Calculated properties

## RuSi4P4 (P1, No. 1)
hybrid DFT (HSE06) results
theoretical maximum gap around the Fermi energy: 2.239 eV
theoretical energy gap between occupied and unoccupied states: 2.239 eV
lab value: optical gap = 1.9 eV (at an unstated temperature, by diffuse reflectance)

## SrMg2F6 (P-31m, No. 162)
hybrid DFT (HSE06) results
theoretical maximum gap around the Fermi energy: 9.300 eV
theoretical energy gap between occupied and unoccupied states: 9.300 eV

## CsCu3O2 (P-3m1, No. 164), substitutional Pt on the Cu site (Pt_Cu), 5.56% Pt doping
SCAN+rVV10 results
theoretical maximum gap around the Fermi energy: 1.401 eV
theoretical energy gap between occupied and unoccupied states: 0.000 eV

## InGaN2 (Pm)
hybrid DFT (HSE06) results
theoretical maximum gap around the Fermi energy: 1.302 eV
theoretical energy gap between occupied and unoccupied states: 1.302 eV
lab value: In0.5Ga0.5N (alloy, wurtzite, P63mc): band gap = 1.75 eV (film, 295 K, optical absorption)